formula, symmetry, case, theory, remark, result, experimental value
Lu₂S₂Te, P3̄m1, -, r2SCAN, -, K_0 70 GPa, -
Rh4PtNi, Pm, -, HSEsol, -, net magnetic moment μ 1.17 μ_B/atom, -
Sc₂Se₃, Fddd, "+3% [001] uniaxial strain, lateral dimensions fixed", MACE-MPA-0 (machine-learned potential), -, strain energy per atom 5.965 meV/atom; uniaxial stress (tension positive) 2.501 GPa, -
ZnCu2SiTe3S, Pc, -, TASK, doubtful, effective mass of electrons 0.22 m_e, -
AuAgCl₆, P312, under biaxial strain of +1.5% in the (0001) plane, r2SCAN, -, computed energy band gap 0.21 eV, -
ThBi, R3̄m, -1% uniaxial strain parallel to [0001], OFR2, -, density of states N(E) averaged over approximately E_F ± 0.2 eV 1.145 states/eV per atom; average band velocity magnitude at E_F 4.980 10⁵ m/s, -
HfZrPtS₃Se₃, Cm, -, PBE0, doubtful, k (589 nm) 0.049, -
K₃NbSe₂Te₂, Fmm2, -, PBEsol+D3(BJ), -, cell volume per atom 31.8 A^3/atom, -
PdPt₂SbTe, P2₁/m, -, PBEsol, "doubtful: the cells may differ in a second way, such as a distortion that only some of them made, so their differences needn't come from the stated change", density of states N(E) averaged over approximately E_F ± 0.2 eV 0.435 states/eV per atom, -
ZnAl₄As₄S, R3m, under biaxial strain of -2.4% in the (0001) plane, MACE-MPA-0+D3(BJ) (machine-learned potential), -, strain energy per atom 12.86 meV/atom; average of the two in-plane principal stresses (tension taken as positive) -3.941 GPa, -
Mg₃BN₃, P4/mmm, +0.5% uniaxial strain parallel to [001], HSE06, -, cell volume per atom 10.7 A^3/atom, unstrained Mg3BN3 (P63/mmc): volume = 12.46 Å³/atom (diffraction)
TiNiAl₄, F222, -, LDA, -, density of states N(E) averaged over approximately E_F ± 0.2 eV 0.791 states/eV per atom, -
Mn3Si, Pm-3n, spins alternating (111) planes, r2SCAN, -, density of states N(E) averaged over approximately E_F ± 0.2 eV 0.903 states/eV per atom; largest atomic spin magnetic moment 1.943 μ_B, "Mn3Si (Fm-3m): ordered moment = 0.19 μB (single crystal, for Mn, single-crystal neutron diffraction)"
GeSn₆C, R3m, -, MS-PBEl, -, density of states N(E) averaged over approximately E_F ± 0.2 eV 0.294 states/eV per atom, -
C4H12CdI2N4S4, Fdd2, -, PBEsol, doubtful: it includes the strain energy of another functional's geometry, ΔE_f -0.24 eV atom⁻¹, -
antiperovskite Ba3SnO, Pm-3m, +3% uniaxial strain along [001], MACE-MPA-0 (machine-learned potential), -, cell volume per atom 33.7 A^3/atom, unstrained Ba3SnO (Pm-3m): volume = 32.34 Å³/atom (diffraction)
Rb₂LiCrH₆, P3̄m1, -, MACE-MPA-0 (machine-learned potential), -, VRH shear modulus G 8.39 GPa; modulus of elasticity (Hill average) 21.63 GPa; C11 36.42 GPa; C12 11.38 GPa; C13 -0.29 GPa; C33 60.28 GPa, -
LiTaRuSi, F-43m, -, SG4, -, static ε_r 35.4, -
Ba₆SSe₃Te₂, C2/m, -, r2SCAN, -, m_h* (harmonic average over directions) 0.520 m_e, -
Pt₃Cu₇, Amm2, -, MACE-MPA-0 (machine-learned potential), -, K_0 162 GPa, -
C₁₄H₈Se₂, Pbca, -, HSE06+D3, -, effective mass of electrons 2.66 m_e, -
MgNi2B2, I4/mmm, -, HSE12s, -, K_0 195 GPa, -
Ni₅In₂, Cccm, -, PBEsol, -, elastic-constant Debye temperature T_D 362.1 K, -
Hf₂ZrSiO₈, P4̄2m, -, mBEEF, -, cell volume per atom 10.4 A^3/atom, -
AuSb₃O₆, P2/m, using the AuBi₃O₆ cell parameters, r2SCAN, -, VRH shear modulus G 22.48 GPa; modulus of elasticity (Hill average) 61.10 GPa; Poisson's ratio (Voigt–Reuss–Hill average) 0.359; polycrystalline longitudinal sound velocity 3.804 km s⁻¹; polycrystalline shear wave velocity 1.785 km s⁻¹, -
Sc₄NiAu₂Ga, R3̄m, -, HSE06, -, K_0 105 GPa, -
CO₂, Pbcn, under an applied pressure of 4 GPa, r²SCAN+D4, -, cell volume per atom 11.5 A^3/atom, "CO2 (Pa-3) at ambient pressure: volume = 14.82 Å³/atom (150 K, diffraction)"
CsVCl₃, P6₃/mmc, under biaxial strain of +1.5% in the (0001) plane, r2SCAN, "doubtful: the run may have ended in a false, metastable or unconverged electronic or spin state", ε_zz (z normal to the (0001) plane) -0.451 %, -
ZnTl₃AsSe₄, P1, under biaxial strain of -0.5% in the (001) plane, r2SCAN, -, cell volume per atom 29.0 A^3/atom, -
BaFeGeO₆, P312, -, PBEsol, -, net magnetic moment μ 0.22 μ_B/atom, -
Fe₆AlSn, P4/mmm, -, AM05, doubtful: it includes the strain energy of another functional's geometry, ΔE_f -0.05 eV atom⁻¹, -
LaInHgS₃, Cmcm, +0.5% uniaxial strain parallel to [100], r2SCAN, -, maximum first-shell bond length around indium 3.250 Å; mean ε_trans -0.150 %, -